r²SCAN predicts that BaFePtO6 in P-31c (spins alternating (0001) planes) has a lattice parameter a of 5.110 Å, a c-axis length of 11.46 Å, a density of 6.207 g/cm³ and a nearest-neighbor distance averaged over all atoms of 1.955 Å.

PET-OMat-S (machine-learned potential) predicts that CoRb3H6 in Fm-3m, #225 has a heat of formation of -0.21 eV per atom.

rVV10 predicts that C6H10INO2 in P-1, #2 (remark: doubtful: the cell isn't fully relaxed) has a calculated minimum direct band gap of 3.436 eV.

Experimentally, Cu2CdGeS4 (Pmn21) has a volume of 19.85 Å³/atom (diffraction). PBEsol predicts that orthorhombic copper cadmium germanium sulfide has a V/N of 19.4 Å3/atom.

r2SCAN+rVV10 gives Rh2Cr in I4/mmm, #139 a calculated electronic band gap of 0.00 eV.

r²SCAN gives Cr3WTa4N4 in Amm2, #38 a calculated electronic band gap of 0.00 eV.

r²SCAN predicts that Si5Ge4Sn in Imm2, #44 (+1.2% uniaxial strain along [001]) has a V/N of 22.6 Å3/atom.

r²SCAN predicts that ZnCoSr3O6 in R-3c, #167 (spins ferromagnetic) has a heat of formation of -2.35 eV per atom.

LDA gives AuPtRh2Mg4 in R-3m, #166 (+1% biaxial strain in the (0001) plane) a calculated electronic band gap of 0.00 eV.

r²SCAN predicts that Ni3Pt4 in R3, #146 (spins alternating (0001) planes) has a density of 16.76 g/cm³ and a nearest-neighbor distance averaged over all atoms of 2.611 Å.

r²SCAN predicts that PtPd2Ga in Fmmm has a heat of formation of -0.49 eV per atom.

PBEsol gives NiCoHfSi3 in R3m, #160 (+1.5% biaxial strain in the (0001) plane) an average DOS within approximately ±0.2 eV of the Fermi level of 0.373 states/eV per atom, an E_strain of 5.111 meV per atom and a mean in-plane stress (negative in compression) of 3.832 GPa.